Compound; Space group; System; Functional; Remark; Result; lab value
MgP2O6; P-31m; on the lattice of MgAs2O6; HSE12; -; calculated bandgap 6.37 eV; -
Y2Ir6B; No. 225; +1% biaxial strain parallel to (001); HSE; -; mean atomic volume 15.3 Å³/atom; -
ordered Si0.25Ge0.75; No. 44; -; HSE; -; calculated bandgap 0.73 eV; -
ordered MnSe0.5Te0.5; No. 156; -; GGA-PBEsol; "not the ground state; doubtful: two programs disagree under PBEsol"; formation enthalpy 0.01 eV atom⁻¹; -
Sr2Ti2O5; No. 123; -; LAK; -; formation enthalpy -3.22 eV atom⁻¹; -
V5Se2; No. 139; -; r2SCAN+D3(BJ); -; mean atomic volume 15.2 Å³/atom; -
HfVO4; No. 113; -; GGA-PBEsol; -; formation enthalpy -2.88 eV atom⁻¹; -
ZrCrPt6; No. 123; -; SevenNet-l3i5 (machine-learned potential); -; bulk modulus B 215 GPa; -
C5H5Br5; P21/c; at 4 GPa; r2SCAN+D3(BJ); -; mean atomic volume 13.6 Å³/atom; C5H5Br5 (P21/c) at ambient pressure: volume 16.50 Å³/atom (150 K, diffraction)
Co2AgNi5; No. 3; +0.75% biaxial strain parallel to (001); WC; -; magnetization M 0.80 μB per atom; -
ZrMo2O8; No. 164; -; HSEsol; -; calculated bandgap 4.54 eV; -
NpCr2Ge2; I4/mmm; -; GGA-PBEsol; -; magnetization M 0.75 μB per atom; -
HfFe2Al; No. 225; uniaxially strained by -2% along [110]; GGA-PBEsol; -; mean atomic volume 13.1 Å³/atom; -
ordered GaSe0.75S0.25; No. 186; uniaxially strained by -1.2% along [1-100]; r2SCAN+D3(BJ); -; "reciprocal of the direction-averaged inverse hole effective mass 0.363 m0; energy relative to the unstrained structure 1.129 meV/atom; uniaxial normal stress (compression negative) -1.212 GPa"; -
cubic perovskite BaMoO3; No. 221; -; WC; -; "density of states N(E) averaged over approximately EF ± 0.2 eV 0.376 states/eV per atom; modulus of rigidity (Hill average) 101.4 GPa; Young's modulus E in the Hill approximation 259.8 GPa; elastic stiffness coefficient c11 360.1 GPa; elastic stiffness coefficient c12 116.5 GPa; elastic stiffness coefficient c44 89.72 GPa"; shear modulus 94 GPa (cubic perovskite)
TiNiPt2AlGa; No. 38; -; r²SCAN; -; "ρ_calc 11.59 g/cc; ⟨dNN⟩ 2.569 angstrom"; -